Computed values

| crystal | symmetry | system | theory | remark | result | measured |
|---|---|---|---|---|---|---|
| hexagonal AgBaBi | P-6m2 | - | r2SCAN | - | density 7.418 g/cm³; mean distance to the nearest neighbour 3.142 Å; lattice constant a 4.931 Å; lattice constant c 4.827 Å; mean distance from the Bi site to its 3 nearest neighbours 2.847 Å | - |
| trigonal Ag2Rh3Sb | P-3m1 | - | optB86b-vdW | - | computed band gap 0.00 eV | - |
| TaVGe | Fmmm | - | HSE06 | - | formation energy -0.27 eV per atom | - |
| orthorhombic B4Cr | Immm | - | PBEsol | without LO-TO splitting | highest zone-center phonon 962 cm⁻¹ | - |
| orthorhombic O4SnW | Cmmm | - | r2SCAN | - | bulk modulus 219 GPa | O4SnW (Pnna): bulk modulus 73.6 GPa (synchrotron powder XRD in a diamond-anvil cell) |
| tetragonal GeHf2N4 | I-42d | +1.2% uniaxial strain along [001] | PBEsol | - | computed smallest direct gap 1.567 eV | - |
| trigonal Cl6LiRbSn | P312 | +1.6% biaxial strain in the (0001) plane | PBEsol+D3(BJ)+SOC | - | computed band gap 3.01 eV | - |
| tetragonal CuNa2S4Sb | I-42m | - | r2SCAN | - | computed smallest direct gap 0.979 eV | - |
| cubic B2InSc6Sn | Fm-3m | - | PET-OMAD-S (machine-learned potential) | - | shear modulus (Hill average) 59.50 GPa; Young's modulus (Hill average) 142.5 GPa; highest zone-centre vibration of the computed cell 512.0 cm⁻¹; energy of mixing from Sc3BSn and Sc3BIn in the Pm-3m structure -5.983 meV/atom; Poisson's ratio (Hill average) 0.198; longitudinal speed of sound in a polycrystal 5.968 km/s | - |
| trigonal C3Ge2Mo | P3m1 | on the lattice of MoSi2C3 | WC | - | density of states within about 0.2 eV of the Fermi level 0.189 states/eV per atom | - |
| rock salt MgSe | - | +2.4% uniaxial strain along [001] | r2SCAN | - | energy relative to the unstrained cell 3.549 meV/atom; uniaxial stress, positive in tension 2.278 GPa | - |
| cubic Mg5Sr | F-43m | - | PBEsol | without LO-TO splitting | highest zone-center phonon 306 cm⁻¹ | - |
| LaAgMoWO8 | I-4 | - | PET-OMAD-S (machine-learned potential) | - | bulk modulus 76 GPa | - |
| tetragonal GeHf2 | I4/mcm | -3% biaxial strain in the (001) plane, other dimensions held | HISS | - | lowest optical phonon at the zone centre (negative if imaginary) 98.89 cm⁻¹ | - |
| rhombohedral CuInSn | R-3m | - | GAM | - | formation energy 0.12 eV per atom | - |
| trigonal CdH6MgSr | P312 | - | HSE06 | doubtful: it includes the strain energy of another functional's geometry | energy of mixing from SrMg2H6 and SrCd2H6 in the P-31m structure -1.000 meV/atom | - |